First-principles data

Co2 Ni1 Pt1 Si4 (space group Pm, no. 6), -1% biaxial strain in the (010) plane by DFT-PBE => density of electronic states g(E) within roughly 0.2 eV on either side of the Fermi level 0.248 states/eV per atom
As1 Eu1 Fe2 P1 (space group I4mm, no. 107), -1.6% uniaxial strain along [100] by DFT-PBE => net magnetization 1.36 μB/atom
La1 Lu1 Nb2 O8 (space group C2, no. 5) by MACE-MPA-0+D3(BJ) (machine-learned potential) => arithmetic mean of the Voigt and Reuss shear moduli 57.21 GPa, VRH Young's modulus 150.7 GPa
Ge3 Pb1 Se4 (space group Pm, no. 6) by DFT-r2SCAN (remark: doubtful) => CBM effective mass 0.52 m_0
Co2 Li1 Na1 O4 (space group Pmm2, no. 25), -2.4% uniaxial strain along [001], other dimensions held by PET-OMAD-S (machine-learned potential) => elastic strain energy 1.492 meV atom⁻¹, σ_uniaxial (tensile > 0) -1.974 GPa
Mo3 N4 Zr1 (space group P3̄m1, no. 164) by PET-OMAD-S (machine-learned potential) (remark: without LO-TO splitting) => highest optical phonon frequency at Γ 964 cm-1
rock-salt AgCl (space group Fm3̄m, no. 225), +3% uniaxial strain along [001], other dimensions held by GFN1-xTB (tight binding) => calculated bandgap energy 1.82 eV; vs expt.: unstrained AgCl (Fm-3m): band gap 3.0 eV
Cu1 Ni1 (space group P6̄m2, no. 187) by DFT (LDA) (remark: doubtful: the k-mesh, or the interpolation on it, may be too coarse) => density of electronic states g(E) within roughly 0.2 eV on either side of the Fermi level 0.828 states/eV per atom, Fermi velocity averaged over the Fermi surface 3.480 10⁵ m/s
Fe1 Ni1 Pd1 Pt1 (space group Pmmm, no. 47) by DFT-PBE => net magnetization 1.16 μB/atom
Hf1 Si8 Zr3 (space group C222, no. 21) by DFT-PBE => density of electronic states g(E) within roughly 0.4 eV on either side of the Fermi level 0.343 states/eV per atom
Ni2 Ru1 Si6 (space group Immm, no. 71) by LAK (remark: doubtful: it includes the strain energy of another functional's geometry) => ΔHf -0.24 eV atom⁻¹
LaZn (space group Pm-3m) by DFT-PBE => V/N 26.6 Å3/atom; vs expt.: volume 26.37 Å³/atom (diffraction)
HfSi5N8 (space group R-3m), on the lattice of GeSi5N8 by GLLB-SC => calculated bandgap energy 3.71 eV
Ga3 N4 Ti1 (space group Pm3̄m, no. 221) by SevenNet-0 (machine-learned potential) => wavenumber of the lowest-lying optical phonon at the Brillouin zone centre (negative if imaginary) 115.2 cm-1
TaZrN2 (space group P-6) by LAK => calculated bandgap energy 0.00 eV
Co1 Ni6 Pt1 (space group Fm3̄m, no. 225) by PET-OMat-S (machine-learned potential) => wavenumber of the lowest-lying optical phonon at the Brillouin zone centre (negative if imaginary) 107.8 cm-1
hcp Ni (space group P63/mmc) by WC+SOC => calculated bandgap energy 0.00 eV; vs expt.: Ni (phase not stated): band gap 0 eV (a metal, no gap)
NbP (space group P-6m2), +1.5% biaxial strain in the (0001) plane, other dimensions held by SCAN => density of electronic states g(E) within roughly 0.2 eV on either side of the Fermi level 0.232 states/eV per atom, Fermi velocity averaged over the Fermi surface 3.465 10⁵ m/s, elastic strain energy 8.046 meV atom⁻¹, mean biaxial stress (tension positive) 5.494 GPa
Bi1 Br1 Cl5 Cs2 In1 (space group I4mm, no. 107) by DFT-PBE => calculated Eg^dir 1.423 eV
Ge1 S8 Sn3, two-dimensional crystal, +3% uniaxial strain along a shortest lattice vector by DFT-r2SCAN => calculated Eg^dir 1.532 eV
Ga1 Se4 Ta1 (space group P2/m, no. 10) by DFT-PBEsol => density of electronic states g(E) within roughly 0.2 eV on either side of the Fermi level 0.309 states/eV per atom
Hf1 O6 Pb2 Ti1 (space group P4mm, no. 99) by DFT-PBEsol => wavenumber of the lowest-lying optical phonon at the Brillouin zone centre (negative if imaginary) -65.18 cm-1, orientationally averaged electronic relative permittivity εr,∞ 6.778, directionally averaged long-wavelength refractive index 2.603
Si8 Ti3 V1 (space group Pmm2, no. 25) by DFT-PBE => calculated bandgap energy 0.00 eV
Hf1 O6 Pb2 Sn1 (space group Pmm2, no. 25), +1.2% biaxial strain in the (001) plane by DFT-PBEsol => calculated Eg^dir 2.347 eV